Calculations on BaCa3Be2N4 in Amm2 with LAK yield an E_f of -0.9 eV/atom.
With MACE-MPA-0+D3(BJ) (machine-learned potential), we obtain for InBPSb in R3m (uniaxially strained by -1.5% along [0001], zero transverse strain) a strain energy per atom of 2.277 meV atom⁻¹ and a uniaxial stress (+ tensile, − compressive) of -2.283 GPa.
Calculations on RaSrSTe in R3m (uniaxially strained by +3% along [0001]) with GGA-PBEsol yield a strain energy per atom of 4.282 meV atom⁻¹ and a uniaxial stress (+ tensile, − compressive) of 1.354 GPa.
Calculations on HfZrTiS6 (hafnium zirconium titanium sulfide) in R3 with SCAN+rVV10 yield a reciprocal of the direction-averaged inverse hole effective mass of 0.709 m₀.
Calculations on YInF6 (yttrium indium fluoride) in Fm-3m with PET-MAD-S 1.6 (machine-learned potential) yield a GH of 32.43 GPa, a VRH Young's modulus of 86.54 GPa, a C11 of 223.0 GPa, a C12 of 19.13 GPa, a C44 of 11.19 GPa and a Poisson's ratio (Voigt–Reuss–Hill average) of 0.334.
With HSE06 hybrid DFT, we obtain for Ti4PAsBiSb in P2/m (biaxially strained by +3% in the (001) plane) a cell volume per atom of 19 Å³ per atom.
Calculations on Ru4RhPt in P-6m2 with GGA-PBEsol yield a density of electronic states g(E) within roughly 0.2 eV on either side of the Fermi level of 1.050 states/eV per atom, a GH of 152.1 GPa, a VRH Young's modulus of 394.5 GPa, a C11 of 567.7 GPa, a C12 of 209.9 GPa and a C13 of 190.3 GPa.
With WC, we obtain for SnP3 (tin phosphide) in Pmm2 (lattice parameters set to SnAs3 values) a density of electronic states g(E) within roughly 0.2 eV on either side of the Fermi level of 0.432 states/eV per atom.
Calculations on Nb4AuAlC2 in P-6m2 with vdW-DF3-opt2 yield a density of electronic states g(E) within roughly 0.2 eV on either side of the Fermi level of 0.381 states/eV per atom.
Calculations on GaSBr in C2/m with BEEF-vdW (remark: doubtful) yield an electron effective mass of 0.59 m₀.
With vdW-DF3-opt1, we obtain for ordered CdI0.5Cl1.5 in Cm an E_f of -1.1 eV/atom.
With SevenNet-0 (machine-learned potential), we obtain for B4N2AsP in Pm (remark: doubtful: it relaxed to a cell whose proportions differ from the given one's by over 8%) a cell volume per atom of 9 Å³ per atom.
Calculations on the Pt-Au compound PtAu3 in C2/m with DFT-LDA yield a density of electronic states g(E) within roughly 0.2 eV on either side of the Fermi level of 0.404 states/eV per atom and an avg. Fermi velocity vF of 7.536 10⁵ m/s.
With HISS+SOC, we obtain for the V-Ag-Zn compound VAgZn2 in P4/mmm a density of electronic states g(E) within roughly 0.2 eV on either side of the Fermi level of 0.244 states/eV per atom and an avg. Fermi velocity vF of 6.657 10⁵ m/s.
Calculations on NO2 in P-1 (at 2 GPa) with r2SCAN+D3(BJ) (remark: without LO-TO splitting) yield a maximum zone-center phonon frequency (no LO-TO splitting) of 1770 cm⁻¹. Experiment gives NO2 (Im-3) at ambient pressure a highest zone-centre phonon of 1724 cm⁻¹ (Raman).
Calculations on wurtzite ZnS with PBEsol+D3 yield a cell volume per atom of 19 Å³ per atom. In the lab, it shows a volume of 19.81 Å³/atom (diffraction).